KHI2 in I4/mcm, #140, -1.5% biaxial strain in the (001) plane; vdW-DF3-opt1 (remark: without LO-TO splitting); maximum zone-center phonon frequency (no LO-TO splitting): 866 cm^-1
HfAg2 in P6/mmm, #191; DFT (PBEsol); ρ(300 K): 19.9 uOhm cm
PtPd3 in I4/mmm, #139; MS0; volume: 14.5 Å^3/atom
TaAl2 in P4/mmm, #123; PET-OMat-S (machine-learned potential); volume: 21.6 Å^3/atom
Rb2NaNbSe4 in I-42m, #121; DFT (r2SCAN); volume: 32.3 Å^3/atom
TiIr in Cmmm; DFT (LDA); mean density of states in a window of roughly ±0.2 eV centred on E_F: 0.798 states/eV per atom; ⟨v_F⟩: 3.620 10⁵ m/s
Ca2Pt2Sn in Immm; AM05; calculated bandgap: 0.00 eV
SrCaTi2F10 in C2, #5; r2SCAN+rVV10; largest on-site spin moment: 0.753 μ_B; enthalpy of mixing ΔH_mix from the C2/c end members CaTiF5 and SrTiF5: 1.783 meV per atom
HfMnGe in P-62m, #189; PET-OMat-S (machine-learned potential); highest Gamma-point phonon wavenumber of the calculated cell: 289.5 cm^-1
Rb5NaC2O6F2 in Pm; SevenNet-l3i5 (machine-learned potential); lowest zone-centre optic mode frequency (negative when imaginary): -67.30 cm^-1
GaAl2N2P in I-4m2; MS1; volume: 13.7 Å^3/atom
Ir2PdPtO8 in Immm, #71; vdW-DF; mean density of states in a window of roughly ±0.4 eV centred on E_F: 0.685 states/eV per atom
Ba2MgSeO6 in Fm-3m, #225; DFT (r2SCAN); volume: 12.6 Å^3/atom
Ba2SrO3 in Immm; rigid-ion Morse (force field) (remark: without LO-TO splitting); maximum zone-center phonon frequency (no LO-TO splitting): 372 cm^-1
Ta2ZrMoP4 in P3m1, #156; PET-MAD-S 1.6 (machine-learned potential); volume: 16.0 Å^3/atom
In2GaAlAs4 in P3m1, #156; DFT (r2SCAN) (remark: without LO-TO splitting); maximum zone-center phonon frequency (no LO-TO splitting): 357 cm^-1
Cs2AgAuTe2 in P-6m2, #187, -0.5% uniaxial strain along [0001]; hybrid DFT (HSE06); calculated minimum direct energy gap: 0.294 eV; strain energy per atom: 0.089 meV per atom; longitudinal stress in uniaxial tension (+) or compression (−): -0.150 GPa
Mg4Sc3Ag in Im-3m, #229; r2SCAN-L (remark: doubtful: the cell and its end members may not have kept one structure); enthalpy of mixing ΔH_mix from the Pm-3m end members MgSc and MgAg: 56.79 meV per atom
MgCu2Cd in Fm-3m, #225; DFT (PBEsol); bulk modulus: 94 GPa
LiYRhSb in F-43m, #216; optB88-vdW; volume: 18.6 Å^3/atom
TiNi2Al3 in P4/mmm, #123; hybrid DFT (HSE06); mean density of states in a window of roughly ±0.4 eV centred on E_F: 0.378 states/eV per atom
Al4PAs3 in I-42m, #121; DFT (r2SCAN); S-wave velocity of the polycrystalline material: 3.716 km/s; θ_D from elastic constants: 437.0 K
MoPAs in Cmc21, #36, -2.25% biaxial strain in the (001) plane, other dimensions held; DFT (r2SCAN); avg. NN distance r_NN: 2.326 Å; smallest first-neighbour distance of phosphorus: 2.268 Å; distance from phosphorus to the furthest atom in its first coordination sphere: 2.464 Å
Ce2N2Se in P-3m1, #164; DFT (r2SCAN); lowest zone-centre optic mode frequency (negative when imaginary): 117.1 cm^-1
Hf2ZnN in R-3m, +1.2% biaxial strain in the (0001) plane; hybrid DFT (HSE06); calculated bandgap: 0.00 eV
GeB2ZrS3O3 in P1; hybrid DFT (HSE06); θ_D from elastic constants: 324.0 K
CrTiSiC3 in P3m1, #156; DFT (r2SCAN); lowest zone-centre optic mode frequency (negative when imaginary): 87.07 cm^-1
Ti2Pt2NiCuAl2 in P-4m2, #115; hybrid DFT (HSE06); elastic stiffness c33: 208.3 GPa; elastic stiffness c44: 28.65 GPa; ν_VRH: 0.425; aggregate compressional wave velocity V_P: 4.795 km/s; S-wave velocity of the polycrystalline material: 1.736 km/s; θ_D from elastic constants: 243.2 K
Ca3La3AsP2S3 in Cm, #8; HISS (remark: doubtful); CBM effective mass: 0.34 m₀
CaNi2Ga in P63/mmc, #194; hybrid DFT (HSE06); calculated bandgap: 0.00 eV
BeCd4SeTe4 in Imm2, #44; DFT (LDA); calculated bandgap: 0.58 eV
B1 PbSe; hybrid DFT (HSE06); calculated bandgap: 0.91 eV; vs experiment: band gap = 0.27 eV (powder, diffuse reflectance)